Nb-Pd compound Nb<sub>2</sub>Pd in I4/mcm, no. 140, (001)-plane biaxial strain: -2.4% by DFT (r2SCAN) → volume 16.9 Å³ per atom
yttrium gold selenide YAuSe<sub>2</sub> in R-3m, no. 166 by WC → volume 29.6 Å³ per atom
LiNaSO<sub>4</sub> in I-4, no. 82 by PBEsol+D3 → volume 13.4 Å³ per atom; vs experiment: LiNaSO4 (P31c): volume 11.83 Å³/atom (296 K, diffraction)
TlGaSSe in P6<sub>3</sub>mc, no. 186, (0001)-plane biaxial strain: +3.6% by PET-MAD-S 1.6+D3(BJ) (machine-learned potential) → volume 27.1 Å³ per atom
Ga5AlN4As2 in P3m1 by WC → density of states within about 0.4 eV of the Fermi level 0.115 states/eV per atom
Hf-Ir compound HfIr<sub>3</sub> in Pm-3m, no. 221 by HSEsol → density of states within about 0.2 eV of the Fermi level 0.471 states/eV per atom, mean Fermi velocity 6.309 10⁵ m/s
Mg-Ti-Au-Li compound MgTiAuLi in F-43m, no. 216 by PET-MAD-S 1.6 (machine-learned potential) → bulk modulus 83 GPa
hexagonal Gd<sub>2</sub>O<sub>3</sub>, [1-100]–[0001] shear strain: +2.25% by DFT (PBEsol) → largest spin moment on one atom 6.838 μB, energy relative to the unstrained cell 1.734 meV/atom, shear stress 1.787 GPa
RbAsCl<sub>3</sub>F in P1, no. 1, -4.5% equibiaxial strain in (001), other strain components zero by hybrid DFT (HSE06) → calculated band gap 4.53 eV
Hg<sub>2</sub>GeTe<sub>4</sub> in I-42m, no. 121 by r²SCAN+D3(BJ)-ATM → calculated band gap 0.79 eV; vs experiment: Hg2GeTe4 (I-4): band gap 0.4 eV (polycrystal, Goldsmid-Sharp estimate from the measured Seebeck maximum)
silver tantalum oxide AgTaO<sub>3</sub> in C2/m, no. 12 by WC → calculated smallest direct gap 1.781 eV
AgLa2C3O9F in P-6m2 by DFT (PBEsol) (remark: doubtful) → hole mass (harmonic mean over directions) 1.920 m_e